Q: What does DFT (r2SCAN) give for the Nb_Sn defect (next to 4 S and 2 Te) in a sheet of ordered SnS1.5Te0.5 (1/12 substitution)?
A: The lattice constant a is 7.576 angstrom, the b-axis lattice constant is 13.10 angstrom, the vertical height h between the lowest and highest atoms is 3.758 angstrom, the ⟨dNN⟩ (dopant site, 6-fold coordination) is 2.603 angstrom and the relative change in area per atom is 0.201 %.

Q: What does DFT-PBEsol give for FePt12V3 (P4/mmm)?
A: The lattice constant a is 3.864 angstrom and the unit-cell parameter c is 15.48 angstrom.

Q: What does DFT (r2SCAN) give for Ba2PSb2Sc2 (I4/mmm)?
A: The lattice constant a is 4.980 angstrom, the unit-cell parameter c is 17.73 angstrom, the mass density is 4.826 g/cm3, the average nearest-neighbor distance ⟨dNN⟩ is 2.870 angstrom and the minimum interatomic distance is 2.490 angstrom.

As measured, BrFeO3Sr2 (P4/nmm) has a = 3.931, c = 15.152 Å (diffraction).
Task: estimate the r²SCAN+D3(BJ) result for BrFeO3Sr2 (P4/nmm).
Answer: lattice constant a 3.941 angstrom, unit-cell parameter c 15.11 angstrom, mass density 5.080 g/cm3, average nearest-neighbor distance ⟨dNN⟩ 2.269 angstrom and average interlayer spacing 15.11 angstrom

When SrCO3 (Pnma) is measured, the density is 3.7 g/cm³ (288 to 298 K).
Task: estimate the hybrid DFT (HSE06) result for strontium carbonate (P2_1/m).
Answer: lattice constant a 4.296 angstrom, b-axis lattice constant 5.103 angstrom, unit-cell parameter c 6.553 angstrom, mass density 3.611 g/cm3, average nearest-neighbor distance ⟨dNN⟩ 1.531 angstrom and conventional unit cell angle β 109.1 degrees

Task: estimate the DFT (r2SCAN) result for Ge2Nb2Ta (P4/mbm).
Answer: lattice constant a 6.835 angstrom, unit-cell parameter c 3.555 angstrom, mass density 10.24 g/cm3, average nearest-neighbor distance ⟨dNN⟩ 2.608 angstrom and average distance between Nb and its 6 nearest neighbours 2.694 angstrom

Q: What does DFT (r2SCAN) give for Ag substituting for Ir (11-fold site) in Mg2Ta2Ir3 (R-3m) (1 in 12)?
A: The lattice constant a is 4.435 angstrom, the unit-cell parameter c is 21.95 angstrom, the ⟨dNN⟩ (dopant site, 11-fold coordination) is 2.868 angstrom and the relative change in volume per atom is 1.190 %.

Task: estimate the DFT (r2SCAN) result for Ag substituting for Cu (next to 6 Co, 2 Cu and 4 Pt) in Co3Pt2Cu3 (Pmmm) (1 in 12).
Answer: lattice constant a 3.750 angstrom, b-axis lattice constant 3.798 angstrom, unit-cell parameter c 7.171 angstrom, ⟨dNN⟩ (dopant site, 12-fold coordination) 2.680 angstrom and relative change in volume per atom 1.547 %

Task: estimate the DFT-PBEsol result for AlPt4Zn3 (C2/m).
Answer: lattice constant a 5.655 angstrom, b-axis lattice constant 5.658 angstrom and unit-cell parameter c 7.558 angstrom

Task: estimate the DFT (r2SCAN) result for Rh4Si3Sr (P4/mmm).
Answer: lattice constant a 4.051 angstrom and unit-cell parameter c 8.092 angstrom

Q: What does DFT-PBEsol give for Co2PrSi2 (I4/mmm)?
A: The lattice constant a is 3.890 angstrom, the unit-cell parameter c is 9.682 angstrom, the mass density is 7.139 g/cm3, the average nearest-neighbor distance ⟨dNN⟩ is 2.418 angstrom and the minimum interatomic distance is 2.266 angstrom.

Q: What does r²SCAN+D3(BJ) give for the Bi_Hf defect in HfS4V (P-3m1) (1/6 substitution)?
A: The lattice constant a is 3.506 angstrom, the unit-cell parameter c is 22.75 angstrom, the ⟨dNN⟩ (dopant site, 6-fold coordination) is 2.681 angstrom and the relative change in volume per atom is 1.763 %.

Q: What does DFT (r2SCAN) give for Pd3Se2 (Cmcm)?
A: The lattice constant a is 3.596 angstrom, the b-axis lattice constant is 12.28 angstrom, the unit-cell parameter c is 7.807 angstrom, the mass density is 9.197 g/cm3, the average nearest-neighbor distance ⟨dNN⟩ is 2.569 angstrom and the minimum interatomic distance is 2.500 angstrom.

Q: What does DFT (r2SCAN) give for Br substituting for Se (6-fold site) in SrYAuSe3 (Cmcm) (1 in 18)?
A: The lattice constant a is 4.144 angstrom, the b-axis lattice constant is 13.97 angstrom, the unit-cell parameter c is 10.73 angstrom, the ⟨dNN⟩ (dopant site, 6-fold coordination) is 3.146 angstrom and the relative change in volume per atom is 1.325 %.

Q: What does r²SCAN+rVV10 give for Cl2Ge2O2Zn (P-1)?
A: The lattice constant a is 3.386 angstrom, the b-axis lattice constant is 6.103 angstrom, the unit-cell parameter c is 6.507 angstrom, the mass density is 4.293 g/cm3, the average nearest-neighbor distance ⟨dNN⟩ is 2.122 angstrom and the average distance between Cl and its 2 nearest neighbours is 2.435 angstrom.

Task: estimate the DFT (r2SCAN) result for the Li_Cd defect in CdCl5Cs3 (I4/mcm) (1/4 substitution).
Answer: lattice constant a 9.217 angstrom, unit-cell parameter c 15.11 angstrom, ⟨dNN⟩ (dopant site, 4-fold coordination) 2.366 angstrom and relative change in volume per atom -1.381 %

Task: estimate the DFT (r2SCAN) result for Mn substituting for Ta in TaPd (P4/nmm) (1 in 16).
Answer: lattice constant a 3.273 angstrom, unit-cell parameter c 6.093 angstrom, ⟨dNN⟩ (dopant site, 14-fold coordination) 2.959 angstrom and relative change in volume per atom -0.457 %

Task: estimate the DFT (r2SCAN) result for the As_Au defect in AuNiTe4 (P2/m) (1/4 substitution).
Answer: lattice constant a 5.284 angstrom, b-axis lattice constant 3.988 angstrom, unit-cell parameter c 7.203 angstrom, ⟨dNN⟩ (dopant site, 6-fold coordination) 2.874 angstrom and relative change in volume per atom -3.307 %

Task: estimate the DFT (r2SCAN) result for the Mg_In defect in Au4InSn2 (Pbam) (1/4 substitution).
Answer: lattice constant a 7.621 angstrom, b-axis lattice constant 10.21 angstrom, unit-cell parameter c 4.080 angstrom, ⟨dNN⟩ (dopant site, 6-fold coordination) 2.827 angstrom and relative change in volume per atom -0.485 %

Task: estimate the DFT (r2SCAN) result for Se substituting for As (site 1 of 2) in Ga4PAs2Sb (Pm) (1 in 8).
Answer: lattice constant a 7.062 angstrom, b-axis lattice constant 4.078 angstrom, unit-cell parameter c 7.028 angstrom, ⟨dNN⟩ (dopant site, 4-fold coordination) 2.587 angstrom and relative change in volume per atom 1.357 %

Measurements on Ag2SeO4 (Fddd) find a = 6.053, b = 10.39, c = 13 Å (diffraction, on the paper's own axes).
Task: estimate the DFT (r2SCAN) result for silver selenate (Fddd).
Answer: lattice constant a 5.817 angstrom, b-axis lattice constant 11.06 angstrom and unit-cell parameter c 12.82 angstrom

Task: estimate the hybrid DFT (HSE06) result for the F_O defect (site 2 of 4) in O4VZr (C2/m) (doped with 4.17% fluorine).
Answer: lattice constant a 12.73 angstrom, b-axis lattice constant 3.861 angstrom, unit-cell parameter c 6.698 angstrom, avg. dopant–NN distance 2.005 angstrom and relative change in volume per atom 0.562 %

Q: What does DFT (r2SCAN) give for the Ge_Cu defect in stannite-type CdCu2SiTe4 (1/8 substitution)?
A: The lattice constant a is 6.214 angstrom, the unit-cell parameter c is 12.01 angstrom, the ⟨dNN⟩ (dopant site, 4-fold coordination) is 2.870 angstrom and the relative change in volume per atom is 3.523 %.

Q: What does DFT (r2SCAN) give for CuGeNi2O6 (R3)?
A: The lattice constant a is 4.895 angstrom, the unit-cell parameter c is 13.54 angstrom, the mass density is 6.197 g/cm3, the average nearest-neighbor distance ⟨dNN⟩ is 1.899 angstrom and the average distance between Ni and its 6 nearest neighbours is 1.973 angstrom.

Q: What does DFT (r2SCAN) give for Nb substituting for Al (site 2 of 3) in MoAl5 (P6322) (1 in 40)?
A: The lattice constant a is 4.872 angstrom, the unit-cell parameter c is 8.891 angstrom, the ⟨dNN⟩ (dopant site, 12-fold coordination) is 2.791 angstrom and the relative change in volume per atom is 0.627 %.

Q: What does DFT (r2SCAN) give for BCo6Si2 (P-62m)?
A: The lattice constant a is 6.233 angstrom and the unit-cell parameter c is 2.672 angstrom.

Task: estimate the DFT (r2SCAN) result for MnMo5Nb6 (Immm).
Answer: lattice constant a 4.521 angstrom, b-axis lattice constant 6.396 angstrom and unit-cell parameter c 13.54 angstrom

Q: What does DFT (r2SCAN) give for Mg2PtSiSr (I4mm)?
A: The lattice constant a is 4.460 angstrom and the unit-cell parameter c is 11.14 angstrom.

Q: What does DFT (r2SCAN) give for the Ru_Ir defect in IrNiV6 (Pm-3) (1/4 substitution)?
A: The lattice constant a is 4.699 angstrom, the ⟨dNN⟩ (dopant site, 12-fold coordination) is 2.627 angstrom and the relative change in volume per atom is -0.112 %.

Q: What does DFT (r2SCAN) give for As substituting for P (5-fold site) in MoP2 (Cmc21) (6.25% As)?
A: The lattice constant a is 3.170 angstrom, the b-axis lattice constant is 11.23 angstrom, the unit-cell parameter c is 5.022 angstrom, the avg. dopant–NN distance is 2.241 angstrom and the relative change in volume per atom is 0.981 %.

Task: estimate the DFT (r2SCAN) result for Cu3KSe2 (C2/m).
Answer: lattice constant a 15.17 angstrom, b-axis lattice constant 3.995 angstrom and unit-cell parameter c 8.398 angstrom

Task: estimate the DFT (r2SCAN) result for the Pd_Pt defect in As4Ba3Pt (C2/m) (1/5 substitution).
Answer: lattice constant a 7.783 angstrom, b-axis lattice constant 16.23 angstrom, unit-cell parameter c 5.128 angstrom, ⟨dNN⟩ (dopant site, 4-fold coordination) 2.525 angstrom and relative change in volume per atom 0.131 %